crystal & space group & case & method & mean atomic volume [A^3/atom] & experiment \\
\hline
BaMn$_2$Sn$_2$ & I4/mmm & - & DFT (r2SCAN) & 26.6 & - \\
Zr3RuO & Cmcm & - & DFT (LDA) & 15.9 & - \\
Ag$_7$CuCd$_4$Si$_4$S$_{16}$ & P1 & nonmagnetic calculation & r2SCANh & 21.8 & - \\
ZnGa$_2$SnO$_6$ & R3 & - & DFT (r2SCAN) & 10.5 & - \\
Ca$_7$Ti$_8$SnO$_{24}$ & Cm & nonmagnetic calculation & hybrid DFT (HSE06) & 11.3 & - \\
Bi$_2$GeTe$_4$ & R$\bar{3}$m & - & r2SCAN+D4 & 32.8 & volume = 29.61 Å³/atom (diffraction) \\
Bi$_8$Ge$_5$SiO$_{24}$ & I$\bar{4}$ & - & r2SCANh & 15.2 & - \\
Cu$_3$NbTe$_2$Se$_2$ & Cmm2 & - & DFT (r2SCAN) & 24.6 & - \\
VBO$_4$ & I$\bar{4}$ & - & DFT (r2SCAN) & 14.0 & - \\
(NH3OH)2C4O4N10·H2O & P21 & - & r2SCAN+rVV10 & 9.0 & volume = 9.49 Å³/atom (173 K, diffraction) \\
AgScTe$_2$ & P$\bar{4}$2$_1$m & - & r2SCAN+rVV10 & 26.4 & - \\
Pb$_3$CdSe$_4$ & R$\bar{3}$m & - & r2SCAN+rVV10 & 27.2 & - \\
Pd$_3$Zn & I4/mmm & - & DFT (r2SCAN) & 14.6 & - \\
AgIn$_2$AsTe$_2$ & I$\bar{4}$m2 & - & hybrid DFT (HSE06) & 32.1 & - \\
WGe$_2$ & Pnma & - & DFT (r2SCAN) & 15.7 & - \\
BGO (Bi$_4$Ge$_3$O$_{12}$) & - & - & hybrid DFT (HSE06) & 15.7 & volume = 15.34 Å³/atom (diffraction) \\
SrCa$_5$Pb$_2$Br$_{16}$ & Cm & - & HSEsol & 35.7 & - \\
V$_2$P & Pnma & - & r2SCAN+rVV10 & 12.5 & - \\
Ga15CrSi16O48 & Cm & - & DFT (r2SCAN) & 11.4 & - \\
Ba7ZnTa32O88 & P312 & - & DFT (r2SCAN) & 13.3 & - \\
YPd2Si2 & I4/mmm & - & DFT-PBEsol & 16.6 & - \\
Mg6GeO8 & Fm-3m & - & hybrid DFT (HSE06) & 9.8 & - \\
CuInSeS & I2$_1$2$_1$2$_1$ & - & r2SCAN+rVV10 & 22.5 & - \\
Hf$_2$NbIn & Cmcm & - & DFT (r2SCAN) & 20.6 & - \\